First-principles data

With MS-B86bl, we obtain for AlCu2FeO4 (#164) (under biaxial strain of +3% in the (10-10) plane) a net magnetization of 0.12 μB/atom.
Calculations on BaCeFeO6Sr (#216) with r²SCAN yield a net magnetization of 0.20 μB/atom.
With LDA, we obtain for D019 Fe3Ge (#194) (+2.4% [0001] uniaxial strain, lateral dimensions fixed) a net magnetization of 1.51 μB/atom. In experiments on unstrained Fe3Ge (Ni3Sn type (D019), P63/mmc), the saturation moment per atom is 1.65 μB (extrapolated to 0 K).
Calculations on Cu2Ge2U (#139) with r²SCAN yield a net magnetization of 0.55 μB/atom. Measurements on it find a saturation moment per atom of 0.348 μB (single crystal, 2 K, SQUID magnetometry).
Calculations on Fe3Ni7PdPt (#47) with v2-sregTM yield a net magnetization of 1.20 μB/atom.
Calculations on Mn5ZnGa4 (P4/mmm) (+2.4% biaxial strain in the (001) plane) with r²SCAN yield a net magnetization of 1.41 μB/atom.
With HSE06, we obtain for Ba2Fe2O5 (#123) (AFM ↑↓↑↓) a net magnetization of 0.00 μB/atom.
With r²SCAN, we obtain for Ag2IrNi (#139) (with the lattice vectors of IrCo2Ni) a net magnetization of 0.17 μB/atom.
With HSE06, we obtain for Cr3O8Zn3 (#166) (magnetic ordering: UUD) a net magnetization of 0.14 μB/atom.
With r2SCAN+D3(BJ), we obtain for MgTi4Ag2Zn (R-3m) a net magnetization of 0.35 μB/atom.
Calculations on Ce2Pt4ZnSn3 (P-4m2) (-2.25% biaxial strain in the (110) plane, other dimensions held) with PBEsol yield a net magnetization of 0.15 μB/atom.
Calculations on beta-O (#166) with r2SCAN+D3(BJ)+SOC yield a net magnetization of 1.00 μB/atom.